{"compound": "CdI2", "system": "sheet, -1.5% biaxial strain in its plane", "method": "PBEsol+D3", "lowest optical phonon at the zone centre (negative if imaginary) [cm⁻¹]": 58.06}
{"compound": "RbNaTa2O6", "space_group": "P4/mmm", "method": "HSE06@PBE", "calculated smallest direct gap [eV]": 4.082}
{"compound": "MnFeNi6", "space_group": "P4/mmm", "system": "(100) in-plane biaxial strain of +0.5%", "method": "DFT-PBEsol", "net magnetic moment [μB/atom]": 1.2}
{"compound": "Ni3Te2", "space_group": "P2_1/m", "system": "(001) in-plane biaxial strain of -0.5%", "method": "DFT-PBEsol", "lattice constant a [Å]": 5.972, "lattice constant b [Å]": 3.722, "lattice constant c [Å]": 7.447, "density [g/cm³]": 8.658, "mean distance to the nearest neighbour [Å]": 2.496, "shortest distance from Ni to its first shell of neighbours [Å]": 2.475, "observed": "Ni3Te2 (P21/m): a = 7.538, b = 3.793, c = 6.088 Å (database entry of the structure in J. Alloys Compd. 376, on the paper's own axes)"}
{"compound": "MgCd2PAs", "space_group": "P3m1", "system": "uniaxially strained by +3.6% along [11-20]", "method": "SCAN", "volume [Å³/atom]": 21}
{"compound": "InGa2As3", "space_group": "Imm2", "system": "(010) in-plane biaxial strain of +1%", "method": "DFT-PBEsol", "remark": "without LO-TO splitting", "highest zone-center phonon frequency [cm-1]": 253}
{"compound": "TaNbO5", "space_group": "P2/m", "system": "+2.4% biaxial strain parallel to (001), zero out-of-plane strain", "method": "HSE06@PBE", "calculated smallest direct gap [eV]": 4.506}
{"compound": "LiCo3C", "space_group": "Pm-3m", "method": "DFT-PBE", "lowest optical phonon at the zone centre (negative if imaginary) [cm⁻¹]": 129.5}
{"compound": "VZrRuN3", "space_group": "P-6", "method": "DFT-PBEsol", "density [g/cm³]": 7.559, "mean distance to the nearest neighbour [Å]": 2.060, "lattice constant a [Å]": 5.094, "lattice constant c [Å]": 2.788, "mean distance from the V site to its 6 nearest neighbours [Å]": 2.038}
{"compound": "Ta4WN4Cl4", "space_group": "P3m1", "method": "DFT-PBE", "remark": "doubtful: it includes the strain energy of another functional's geometry", "formation energy [eV/atom]": -0.4}
{"compound": "CdHgSe2", "space_group": "R3m", "method": "Stillinger-Weber (force field)", "bulk modulus [GPa]": 53}
{"compound": "HfZr3S8", "space_group": "I-42m", "system": "external pressure of 0.5 GPa", "method": "HSE06@PBE", "calculated smallest direct gap [eV]": 2.195}
{"compound": "HgZn2SeTe2", "space_group": "P3m1", "method": "Stillinger-Weber (force field)", "lowest optical phonon at the zone centre (negative if imaginary) [cm⁻¹]": 42.06}
{"compound": "Al3InN4", "space_group": "P-43m", "system": "P-42m order", "method": "SevenNet-l3i5+D3(BJ) (machine-learned potential)", "volume [Å³/atom]": 12}
{"compound": "InScAl2N4", "space_group": "Pmm2", "method": "PBE0", "calculated smallest direct gap [eV]": 3.016}
{"compound": "PtSi", "space_group": "P63mc", "method": "DFT-PBEsol", "formation energy [eV/atom]": -0.4, "observed": "PtSi (Pnma): formation enthalpy -120 kJ/mol (298.15 K)"}